Simulation summary

| crystal | space group | system | method | remark | result | expt. |
|---|---|---|---|---|---|---|
| orthorhombic V<sub>4</sub>CN<sub>3</sub> | Cmmm | - | LDA | - | lowest optical phonon at the zone centre (negative if imaginary) 117.6 cm⁻¹ | - |
| orthorhombic SiC<sub>3</sub> | Imm2 | uniaxially strained by +1% along [100] | GLLB-SC | - | computed smallest direct gap 1.744 eV | - |
| orthorhombic MgGeN<sub>2</sub> | Pna2<sub>1</sub> | (001) biaxial strain, ε = +0.75% | PBEsol | - | lattice constant a 5.540 Å; lattice constant b 6.670 Å; lattice constant c 5.148 Å; density 4.363 g/cm³; mean distance to the nearest neighbour 1.919 Å; shortest distance from N to its first shell of neighbours 1.857 Å | MgGeN2 (Pna21): a = 5.502, b = 6.625, c = 5.184 Å (293 K, powder XRD, on the paper's own axes); unstrained MgGeN2 (Pna21): density 4.41 g/cm³ (X-ray density, X-ray powder diffraction) |
| tetragonal NaMn<sub>2</sub>InTe<sub>4</sub> | I-42m | - | PBEsol | - | hole mass (harmonic mean over directions) 1.384 m_e; largest spin moment on one atom 4.433 μB | - |
| orthorhombic HfTi<sub>3</sub>Si<sub>4</sub> | Pmn2<sub>1</sub> | ordered Pmn21 structure with 40% unlike-atom pairs | PBEsol | doubtful: it includes the strain energy of another functional's geometry | formation energy -0.84 eV per atom | - |
| monoclinic NbCl<sub>2</sub>Br<sub>2</sub> | Cm | at 6 GPa | PBE+D3(BJ) | - | longest distance from Br to its first shell of neighbours 2.621 Å; change in volume -17.02 % | - |
| rhombohedral CdSnBr<sub>6</sub> | R3 | - | PBE+D3(BJ) | - | lowest optical phonon at the zone centre (negative if imaginary) 43.36 cm⁻¹; mean electronic relative permittivity 4.280; long-wavelength refractive index (mean over directions) 2.069 | - |
| Cu2AlGaO4 | P-3m1 | - | MACE-MPA-0 (machine-learned potential) | - | volume 10.9 Å³ per atom | - |
| tetragonal TaNbO<sub>4</sub> | P-42<sub>1</sub>m | - | PET-OMat-S (machine-learned potential) | - | shear modulus (Hill average) 75.34 GPa; Young's modulus (Hill average) 203.6 GPa; elastic constant C11 281.8 GPa; elastic constant C12 174.8 GPa; elastic constant C13 211.1 GPa; elastic constant C33 319.8 GPa | - |
| monoclinic AgAl | Pm | (001) biaxial strain, ε = +3% | LDA | - | density of states within about 0.2 eV of the Fermi level 0.301 states/eV per atom | - |
| ReVS2Se2 | P3m1, #156 | - | LDA | - | computed band gap 0.00 eV | - |
| orthorhombic Fe<sub>2</sub>Co<sub>3</sub>Pt | Cmmm | uniaxially strained by -2% along [001] | PBEsol | - | longest distance from Pt to its first shell of neighbours 2.878 Å; mean transverse strain 0.777 % | - |